DFT results

defect chalcopyrite HgGa<sub>2</sub>S<sub>4</sub> (space group No. 82)
functional: r²SCAN
high-frequency dielectric constant ε<sub>∞</sub>: 6.07
lowest optical phonon frequency at Γ: 54 1/cm
max. Gamma-point phonon frequency (incl. LO/TO splitting): 387 1/cm

Li<sub>3</sub>BiBr<sub>3</sub>Cl<sub>3</sub> (space group No. 157)
functional: r²SCAN
high-frequency dielectric constant ε<sub>∞</sub>: 3.23
lowest optical phonon frequency at Γ: 46 1/cm
max. Gamma-point phonon frequency (incl. LO/TO splitting): 382 1/cm
mean polar phonon frequency: 129 1/cm

scheelite-type LiScF<sub>4</sub>
functional: r²SCAN
high-frequency dielectric constant ε<sub>∞</sub>: 2.44
lowest optical phonon frequency at Γ: 157 1/cm
max. Gamma-point phonon frequency (incl. LO/TO splitting): 649 1/cm
mean polar phonon frequency: 220 1/cm

BiMgO(BO<sub>3</sub>) (space group No. 62)
functional: HSE06
high-frequency dielectric constant ε<sub>∞</sub>: 4.05
lowest optical phonon frequency at Γ: 53 1/cm
max. Gamma-point phonon frequency (incl. LO/TO splitting): 1395 1/cm

SrMg<sub>2</sub>Ga<sub>2</sub>N<sub>4</sub> (space group No. 8)
functional: r²SCAN
high-frequency dielectric constant ε<sub>∞</sub>: 5.48
lowest optic-mode frequency ω<sub>opt</sub>,min: 88 1/cm
max. Gamma-point phonon frequency (incl. LO/TO splitting): 737 1/cm
frequency of Sr vibrating in phase with its periodic images: 129 1/cm

Pb<sub>3</sub>CdI<sub>8</sub> (space group No. 166)
functional: r²SCAN
high-frequency dielectric constant ε<sub>∞</sub>: 5.49

Ca<sub>2</sub>WO<sub>5</sub> (space group No. 15)
functional: r²SCAN
high-frequency dielectric constant ε<sub>∞</sub>: 4.19
lowest optical phonon frequency at Γ: 44 1/cm
max. Gamma-point phonon frequency (incl. LO/TO splitting): 878 1/cm
mean polar phonon frequency: 111 1/cm

Dy<sub>3</sub>AgGeS<sub>7</sub> (space group No. 173)
functional: r²SCAN
high-frequency dielectric constant ε<sub>∞</sub>: 7.14
lowest optical phonon frequency at Γ: 32 1/cm
max. Gamma-point phonon frequency (incl. LO/TO splitting): 440 1/cm
mean polar phonon frequency: 133 1/cm

Suzuki-type Na<sub>6</sub>MgCl<sub>8</sub>
functional: r²SCAN
high-frequency dielectric constant ε<sub>∞</sub>: 2.39
lowest optical phonon frequency at Γ: 85 1/cm
max. Gamma-point phonon frequency (incl. LO/TO splitting): 312 1/cm

α-ZrNCl (space group No. 59)
functional: r²SCAN
high-frequency dielectric constant ε<sub>∞</sub>: 4.91
experiment: ZrNCl (R-3m): electronic permittivity = 5 (in the basal plane, optical reflectivity)

Pd<sub>2</sub>TiTe<sub>2</sub> (space group No. 115)
functional: PBEsol
high-frequency dielectric constant ε<sub>∞</sub>: 22.22
lowest optical phonon frequency at Γ: 73 1/cm
max. Gamma-point phonon frequency (incl. LO/TO splitting): 253 1/cm
⟨Z*⟩(Pd): -1.94 e
largest principal refractive index: 4.85

Li<sub>4</sub>Al<sub>3</sub>Si<sub>3</sub>O<sub>12</sub>Cl (space group No. 218)
functional: r²SCAN
high-frequency dielectric constant ε<sub>∞</sub>: 2.36
lowest optical phonon frequency at Γ: 104 1/cm
max. Gamma-point phonon frequency (incl. LO/TO splitting): 1052 1/cm
mean polar phonon frequency: 263 1/cm

KTaO3 (space group Pm-3m)
functional: r²SCAN
high-frequency dielectric constant ε<sub>∞</sub>: 4.91
lowest optical phonon frequency at Γ: -20 1/cm
max. Gamma-point phonon frequency (incl. LO/TO splitting): 798 1/cm
experiment: electronic permittivity = 4.592

SiAsCl (space group Pmn21)
functional: r²SCAN
high-frequency dielectric constant ε<sub>∞</sub>: 6.00

Hf<sub>2</sub>O<sub>2</sub>(CO<sub>3</sub>)F<sub>2</sub> (space group No. 38)
functional: HSE06
high-frequency dielectric constant ε<sub>∞</sub>: 2.41
lowest optical phonon frequency at Γ: 57 1/cm
max. Gamma-point phonon frequency (incl. LO/TO splitting): 1758 1/cm

HgCdPCl (space group No. 12)
functional: r²SCAN
high-frequency dielectric constant ε<sub>∞</sub>: 7.58